crystal	symmetry	case	expt.	theory	result
rhombohedral ZrSiO4	#166	pressure: 4 GPa	ZrSiO4 (I41/amd) at ambient pressure: volume 10.94 Å³/atom (diffraction)	PET-OMat-S (machine-learned potential)	volume per atom 21.9 A^3/atom
orthorhombic AuCuSn2	#58	+3% (100) biaxial strain, out-of-plane dimension fixed	-	PET-OMat-S (machine-learned potential)	E_strained − E_unstrained 19.68 meV per atom; mean in-plane stress (negative in compression) 4.446 GPa
trigonal BaK2S2	#164	-	-	PBE	theoretical band gap 2.82 eV
trigonal GaAlAsSb	#156	-	-	PET-OMAD-S (machine-learned potential)	Voigt–Reuss–Hill shear modulus 28.77 GPa; VRH-averaged elastic modulus E 73.31 GPa; elastic modulus C11 91.48 GPa; elastic modulus C12 36.64 GPa; elastic modulus C13 28.50 GPa; elastic modulus C33 118.1 GPa
trigonal TaSi2CGe2	#156	with the lattice vectors of PbSi2CGe2	-	PBEsol	mean nearest-neighbour (NN) spacing 2.274 Å; average of the 10 shortest interatomic distances from the Ta site 3.015 Å
monoclinic TaWNbAsP2	#8	-	-	LDA	average of the 6 shortest interatomic distances from the Nb site 2.506 Å
rhombohedral Ta3NbCo8	#160	biaxial ε∥ = +1.5%, (0001) plane	-	PBE	net magnetic moment μ 0.22 μB per atom
monoclinic VMo3C2	#7	biaxial ε∥ = -1%, (001) plane	-	PBEsol	longest Mo bond length in the first coordination shell 2.114 Å; strain along the (001) plane normal 0.864 %